Computed values

- Ga3Se2S, ultrathin sheet, -1.5% equibiaxial in-plane strain: PBE CBM depth below vacuum 3.73 eV
- InGaAl2Sb4 (space group P-4m2): PBE+D3(BJ) calculated direct band gap 0.307 eV
- monoclinic Ta2FeCuO7 (space group C2): TPSS net spin moment 0.46 Bohr magnetons per atom
- tetragonal ordered In0.5Ga0.5Bi (space group P4/mmm): WC average DOS within approximately ±0.2 eV of the Fermi level 0.554 states/eV per atom, mean Fermi speed 9.355 10⁵ m/s
- Ge3Si5 (space group Cmm2), +1.6% uniaxial strain along [010]: Tersoff (force field) (remark: without LO-TO splitting) top zone-centre optical mode 513 cm⁻¹
- rhombohedral AlGa2InSb4 (space group R3m): PET-MAD-S 1.6 (machine-learned potential) ΔH_f -0.23 eV per atom
- rhombohedral nickel hexachlorostannate (space group R3): LDA maximum atom-resolved spin moment 1.415 μB, G_H 14.19 GPa, E_Hill 35.87 GPa, C11 60.47 GPa, C12 21.54 GPa, C13 10.59 GPa
- wurtzite zinc sulphide, (0001) in-plane biaxial strain of -2.4%: PBEsol strain component in the direction normal to (0001) 1.527 %
- rhombohedral V3MnLi2O8 (space group R3m): SevenNet-0 (machine-learned potential) C44 19.03 GPa, Hill-averaged Poisson ratio 0.392, aggregate compressional wave velocity V_P 6.022 km/s, shear sound speed (polycrystalline) 2.542 km/s, θ_D from the mean sound velocity 386.3 K
- hexagonal ordered W0.5Mo0.5Te2 (space group P-6m2), (0001) in-plane biaxial strain of +3%: optB88-vdW strain energy per atom 20.71 meV/atom, avg. in-plane stress (+ = tension) 3.847 GPa
- rhombohedral Pt3PO4F3 (space group R3): PBE ΔH_f -0.84 eV per atom
- orthorhombic In3P2As (space group Imm2): PBEsol cell volume per atom 26.3 Å^3/atom
- NiAs-type manganese antimonide: MACE-MPA-0 (machine-learned potential) cell volume per atom 20.2 Å^3/atom; vs lab value: volume 21.42 Å³/atom (diffraction)
- rhombohedral Sc5B2N7 (space group R3m): LDA (remark: doubtful: it includes the strain energy of another functional's geometry) ΔH_f -1.35 eV per atom
- W2SeTe3 (space group P-3m1), at 2 GPa: HSE06@PBE (remark: doubtful: the step to a band edge, which was taken from another method's bands, may not hold here) calculated direct band gap 1.150 eV
- cubic barium zirconate (space group Pm-3m), (001) in-plane biaxial strain of -3%: AM05 (remark: doubtful) hole effective mass (harmonic mean over directions) 1.171 m0
- trigonal CoFe2Pd (space group P3m1): MACE-MPA-0 (machine-learned potential) min. optical phonon freq. at Γ (imag. as negative) 72.33 cm⁻¹
- orthorhombic AlIn2P2Sb (space group Imm2), uniaxial [001] strain of +2%, laterally clamped: r²SCAN hole effective mass (harmonic mean over directions) 0.149 m0, strain energy per atom 3.050 meV/atom, stress along the uniaxial loading direction (positive for tension) 1.833 GPa
- orthorhombic WGeO4 (space group Pnna), (010) in-plane biaxial strain of +1%: PBE calculated direct band gap 1.593 eV
- corundum-type Ta2Mg4O9, (11-20) in-plane biaxial strain of -1.2%: r²SCAN cell length a 5.116 angstrom, c lattice constant 13.86 angstrom, density 6.312 g/cm³, mean NN distance 1.956 angstrom, smallest first-neighbour distance of tantalum 1.899 angstrom, maximum distance from Ta to its first-shell neighbors 2.117 angstrom; vs lab value: unstrained Ta2Mg4O9 (P-3c1): a = 5.161, c = 14.043 Å
- Zn4TeO7 (space group F-43m): PBEsol+D3 (remark: doubtful: it includes the strain energy of another functional's geometry) ΔH_f -1.28 eV per atom
- orthorhombic Ni5CoFe2 (space group Pmmm), (100) in-plane biaxial strain of -0.8%: WC average DOS within approximately ±0.2 eV of the Fermi level 0.634 states/eV per atom, DOS spin polarization near E_F -54.97 %, maximum atom-resolved spin moment 2.737 μB
- orthorhombic zirconium dioxide (space group Pca21), (001) in-plane biaxial strain of +0.5%: PET-OMAD-S (machine-learned potential) (remark: without LO-TO splitting) top zone-centre optical mode 692 cm⁻¹; vs lab value: unstrained ZrO2 (monoclinic, P21/c): highest zone-centre phonon 757 cm⁻¹ (highest Raman-active mode, Raman spectroscopy)
- ellisite (Tl3AsS3) (space group R3m): TPSS cell volume per atom 27.2 Å^3/atom; vs lab value: volume 26.41 Å³/atom (diffraction)